First-principles data

formula; symmetry; case; theory; remark; result; experiment
Br1 Mo1 S1; F4̄3m, No. 216; -; r²SCAN; -; "shear modulus 37 GPa; Young's modulus 91 GPa"; -
SnP2Se6; R3; -; r2SCAN+rVV10; -; formation energy -0.23 eV/atom; -
Pd2 Si2 U1; I4/mmm, No. 139; -; r²SCAN; -; magnetic moment 0.00 μB/atom; -
C1 Ta1 V2; Cmcm, No. 63; -; r²SCAN; -; "shear modulus 164 GPa; Young's modulus 410 GPa"; -
beta-Ga₂Se₃; -; -; a fit to the RPA's screening (on r2SCAN's bands); -; inverse range of the screening 1.20 Å⁻¹; -
Mo1 O3 Y1; Pnma, No. 62; -; r²SCAN; without LO-TO splitting; highest zone-center phonon 644 cm-1; -
(110)-oriented B1 Pd2 surface; Pnnm, No. 58; -; r²SCAN; -; adsorption energy of whole H2O in r2SCAN -0.58 eV; -
(110)-oriented B2 DyAl surface; -; -; r²SCAN; -; work function 3.39 eV; -
Ti2ZnN; Cmcm; -; r²SCAN; -; formation energy -1.18 eV/atom; -
Cr1 Mg1 N2; R3̄m, No. 166; -; r2SCAN+rVV10; -; volume 9.1 Å³/atom; -
MgAuGa; P-62m; temperature: 800; PET-MAD, by classical dynamics; -; mean linear thermal expansion from 300 K to 800 K in dynamics under a universal potential 23.8 10⁻⁶/K; -
SbTe3; P4/mmm; -; r2SCAN+rVV10; -; bulk modulus 58 GPa; -
half-Heusler VFeSb; -; v_V⁰ defect; r²SCAN; -; change of the net moment by a vacancy 4.79 μB; -
LaIr; P63/mmc; (10-10) surface; r²SCAN; -; surface energy 1.00 J/m2; -
Y₂Zr₂O₇ pyrochlore; -; -; HSE; -; calculated band gap 4.39 eV; -
(101̄1)-oriented Ca2 Hg1 N1 surface; P6₃/mmc, No. 194; -; r²SCAN; -; surface energy 0.61 J/m2; -
Co1 Ni2 Ta1; Amm2, No. 38; -; r²SCAN; -; formation energy -0.26 eV/atom; -
Hf2V2C3; C2/m; neutral C vacancy, C-rich; r²SCAN; -; formation energy 2.26 eV; -
Nb3Sb; Pm-3n; -; r²SCAN; -; mean energy of a set of vacancies 2.64 eV; -
(100)-oriented B1 Na1 Pd3 surface; Pm3̄m, No. 221; -; r²SCAN; on the NaPd side of (100), nearest to Pd; "barrier to splitting adsorbed H2S in r2SCAN 0.15 eV; transition-state energy for splitting H2S in r2SCAN -0.492 eV"; -
(210)-oriented As3 Cd2 Ge2 P1 surface; C2, No. 5; -; r²SCAN; -; surface energy 0.63 J/m2; -
(001)-oriented Cs1 I2 surface; I4/mmm, No. 139; -; the study of adsorption in HSE06+D4 (starting from r2SCAN+rVV10's structures); -; adsorption energy of CO by HSE06+D4 -0.20 eV; -
Zr8N7; C2/m; -; a calculation of the electrons' pair interaction (RPA screening on LDA's bands, with Morel-Anderson retardation); -; Coulomb repulsion μ* for phonons of 25 meV 0.08; -
SrHf2N3; P-3m1; -; r²SCAN; -; magnetic moment 0.00 μB/atom; -
Ag9 Cu1; P4/mmm, No. 123; -; r²SCAN; -; volume 16.7 Å³/atom; -
Tm3Cu3Sb4; I-43d; -; r²SCAN; 4f moments left out; magnetic moment 0.00 μB/atom; -
Ni1 Te1; R3̄m, No. 166; -; r2SCAN+rVV10; -; magnetic moment 0.00 μB/atom; -
O8 Sr1 Te3; P4₂/m, No. 84; -; HSE; -; calculated least direct gap 3.76 eV; -
rock-salt MgSe; -; -; HSE; -; calculated least direct gap 3.55 eV; MgSe (zinc blende, F-43m): band gap 4.05 eV (300 K)
As3 Nb4; Cmcm, No. 63; -; r²SCAN; -; volume 17.5 Å³/atom; volume 17.33 Å³/atom (diffraction)
Cd1 Cu1 Ga1 S3; C222₁, No. 20; -; r²SCAN; -; volume 20.7 Å³/atom; -
Co6 Nb3 Ta4; R3̄m, No. 166; -; r²SCAN; -; "largest atomic moment 1.05 μB; magnetisation 0.00 T; size of the spin polarisation at Fermi level 0.00 %; lead of parallel spins over the best other order -7 meV per magnetic atom"; -